Task: estimate the GGA-PBE result for cubic AlGaO3 in Pm-3m, #221.
Answer: softest optical mode frequency at q = 0 (negative if unstable) -291.4 cm⁻¹

Q: What does LAK give for rhombohedral O6Sc2SrZr in R32, #155?
A: The calculated lowest direct bandgap is 3.766 eV.

Task: estimate the GGA-PBE result for tetragonal Si3TiV4 in I4/mcm, #140 (-3% biaxial strain in the (001) plane).
Answer: strain component in the direction normal to (001) 2.635 %

Task: estimate the MACE-MPA-0 (machine-learned potential) result for monoclinic MgO3Zn2 in Cm, #8 (+1% uniaxial strain along [010]).
Answer: volume per atom 12.3 Å³ per atom

Q: What does GGA-PBEsol give for rhombohedral ordered Sc0.5Al0.5N in R-3m, #166 (+3% uniaxial strain along [11-20], other dimensions held)?
A: The softest optical mode frequency at q = 0 (negative if unstable) is 195.9 cm⁻¹.

Q: What does PET-OMat-S (machine-learned potential) give for tetragonal CuRuTaTi in P4mm, #99?
A: The G_Hill is 70.59 GPa, the Young's modulus (Voigt–Reuss–Hill average) is 188.3 GPa, the elastic constant C11 is 288.6 GPa, the elastic constant C12 is 135.3 GPa, the elastic constant C13 is 154.0 GPa and the elastic constant C33 is 238.2 GPa.

Task: estimate the GGA-PBEsol result for tetragonal Hf2O9Sr3Ti in P4/mmm, #123.
Answer: volume per atom 13.1 Å³ per atom

Q: What does GGA-PBE give for rhombohedral Co14Nd2Sn3 in R3m, #160?
A: The formation energy from the elements is -0.09 eV/atom.

Task: estimate the MACE-MPA-0 (machine-learned potential) result for TcO2 in P42/mnm.
Answer: volume per atom 10.8 Å³ per atom

Task: estimate the MACE-MPA-0 (machine-learned potential) result for InGaPAs in P3m1 (-1.6% biaxial strain in the (0001) plane) (remark: without LO-TO splitting).
Answer: highest phonon wavenumber at q = 0 (without LO–TO splitting) 303 cm⁻¹

As measured, unstrained K2Se (Fm-3m) has a volume of 37.69 Å³/atom (diffraction).
Task: estimate the GGA-PBEsol result for antifluorite K2Se in Fm-3m, #225 (+3% biaxial strain in the (001) plane).
Answer: volume per atom 38.3 Å³ per atom

Q: What does GGA-PBEsol give for orthorhombic F5Fe4O3 in Amm2, #38 (-0.75% uniaxial strain along [010])?
A: The largest atomic spin magnetic moment is 3.736 μB.

When unstrained Mo0.5W0.5S2 (alloy, P63/mmc) is measured, the band gap is 1.4 eV (photoluminescence at ambient conditions).
Task: estimate the PBE+D3(BJ) result for monoclinic ordered Mo0.5W0.5S2 in C2/m, #12 (+1% biaxial strain in the (100) plane, other dimensions held).
Answer: calculated band gap 0.82 eV

Q: What does PET-OMat-S (machine-learned potential) give for trigonal CdHgSe3Zn in P3m1, #156?
A: The incompressibility is 46 GPa.

Task: estimate the r²SCAN result for tetragonal CaP2Pd2 in I4/mmm, #139 (+3% biaxial strain in the (001) plane).
Answer: softest optical mode frequency at q = 0 (negative if unstable) 77.68 cm⁻¹

Q: What does GGA-PBE give for monoclinic AlAs2Ga3P2 in Pm, #6 (+1.6% biaxial strain in the (001) plane)?
A: The volume per atom is 22.8 Å³ per atom.